{"formula": "KLiInAs", "sg": "R3m", "xc": "r2SCAN", "average volume per atom [Å³/atom]": 28.0}
{"formula": "Hf2Zr4FeSn2", "sg": "Amm2", "xc": "MS-PBEl", "average volume per atom [Å³/atom]": 21.0}
{"formula": "LiBi", "sg": "P4/mmm", "xc": "PBEsol", "average volume per atom [Å³/atom]": 23.0}
{"formula": "La2Ni2In", "sg": "P4/mbm", "xc": "PBEsol", "average volume per atom [Å³/atom]": 21.5}
{"formula": "MoPt2Se5Te", "sg": "Cm", "case": "+0.75% uniaxial strain along [010]", "xc": "r2SCAN+rVV10", "average volume per atom [Å³/atom]": 23.3}
{"formula": "B4P3As", "sg": "I-42m", "case": "-3% uniaxial strain along [001]", "xc": "GFN1-xTB (tight binding)", "average volume per atom [Å³/atom]": 12.1}
{"formula": "2H-zinc monoselenide", "case": "-3% uniaxial strain along [11-20]", "xc": "r2SCAN", "average volume per atom [Å³/atom]": 22.4, "experiment": "unstrained ZnSe (P63mc): volume = 22.39 Å³/atom (diffraction)"}
{"formula": "Ca3Hf2Se7", "sg": "I4/mmm", "xc": "PBEsol", "average volume per atom [Å³/atom]": 26.6}
{"formula": "NbTaCo3Ir", "sg": "R3m", "xc": "HSE06", "remark": "doubtful", "average volume per atom [Å³/atom]": 14.1}
{"formula": "ordered Zn0.5Hg0.5S0.5Se0.5", "sg": "P3m1", "xc": "Stillinger-Weber (force field)", "average volume per atom [Å³/atom]": 24.0}
{"formula": "Sn3SeTe2", "sg": "P-3m1", "case": "P3m1 order with 17% unlike pairs", "xc": "PET-OMat-S (machine-learned potential)", "average volume per atom [Å³/atom]": 31.1}
{"formula": "FePdNi", "sg": "I4mm", "xc": "r2SCAN", "average volume per atom [Å³/atom]": 12.6}
{"formula": "Na6AsPS8", "sg": "Pm", "xc": "PBEsol", "average volume per atom [Å³/atom]": 26.2}
{"formula": "Mg2ScPd9", "sg": "R-3m", "case": "at 4 GPa", "xc": "PET-OMat-S (machine-learned potential)", "average volume per atom [Å³/atom]": 16.9}
{"formula": "ordered TiRhSb0.75As0.25", "sg": "P-43m", "xc": "r2SCAN", "average volume per atom [Å³/atom]": 18.4}
{"formula": "Sc5AlGaN7", "sg": "R3m", "xc": "r2SCAN", "average volume per atom [Å³/atom]": 10.7}